Computed values

| formula | space group | case | theory | remark | result | experimental value |
|---|---|---|---|---|---|---|
| BaCuGaP2 | I-4m2, no. 119 | -0.5% uniaxial strain along [100] | GGA-PBEsol | - | cell parameter along the c axis 13.02 angstrom; theoretical density 5.622 g/cm³; mean distance to the closest neighbouring atom 2.594 angstrom; minimum distance from Ga to its nearest neighbors 2.421 angstrom; longest Ga bond length in the first coordination shell 2.427 angstrom | - |
| lithium nitride hydride | I41/a, no. 88 | - | revPBE+D3(BJ) | - | electron effective mass 0.62 m₀ | - |
| SnGeSSe | Pm | +3% biaxial strain in the (001) plane, other dimensions held | rVV10 | - | harmonic average of the effective mass of holes over crystal directions 0.452 m₀; strain energy Es 10.96 meV per atom; half-trace of the in-plane stress tensor (compression negative) 2.122 GPa | - |
| HfSi4Ti | Amm2, no. 38 | +2.4% uniaxial strain along [100] | GGA-PBEsol | - | atomic volume 15.1 Å³ per atom | - |
| Ge3Si | P3m1, no. 156 | - | GFN1-xTB (tight binding) | doubtful: the gap is so narrow that the bands may be crossed or inverted | calculated Eg 0.11 eV | - |
| BaAg2ZrTe4 | Cmm2 | +1% uniaxial strain along [010] | GGA-PBE | - | lattice parameter along the a axis 8.792 angstrom; lattice parameter b 10.71 angstrom; cell parameter along the c axis 6.079 angstrom; theoretical density 5.537 g/cm³; mean distance to the closest neighbouring atom 2.845 angstrom; minimum distance from Ba to its nearest neighbors 3.331 angstrom | - |
| fcc tantalum metal | - | - | optB86b-vdW | - | atomic volume 18.5 Å³ per atom | Ta (P-421m): volume = 18.41 Å³/atom (diffraction) |
| Hf2S10TiZr2 | R-3m, no. 166 | - | r2SCAN+rVV10 | - | N(E) within ~0.4 eV of EF 0.220 states/eV per atom | - |